DFT results

## Fe(CN)2 [C2/m]
r²SCAN results
theoretical band-gap energy: 0.49 eV

## LiRhSe2 [P-3m1]
HSE results
theoretical band-gap energy: 1.27 eV

## Na2CdCl4 [I-42d]
r²SCAN results
theoretical band-gap energy: 4.30 eV

## Tl2PbF6 [P-3m1]
HSE results
theoretical band-gap energy: 4.23 eV

## Cs4CrSiP4 [P2/m]
r²SCAN+rVV10 results
theoretical band-gap energy: 0.31 eV

## Tl2AlF5 [P4/mbm]
HSE results
theoretical band-gap energy: 4.96 eV

## HfBr4 [P2/c]
HSE results
theoretical band-gap energy: 4.15 eV

## LiCoCrO4 [Imma]
r²SCAN+U results
theoretical band-gap energy: 0.90 eV

## LiAlV4O6 [P2/m]
r²SCAN+U results
theoretical band-gap energy: 2.33 eV

## half-Heusler HfRhBi
r²SCAN results
theoretical band-gap energy: 0.52 eV

## AgCuS [Cmcm]
r²SCANh results
theoretical band-gap energy: 1.60 eV
experiment: AgCuS (room-temperature orthorhombic (beta), Cmc21): band gap = 1.25 eV (powder, 300 K, diffuse reflectance)

## KSr2SbI2 [P-3m1]
HSE results
theoretical band-gap energy: 2.00 eV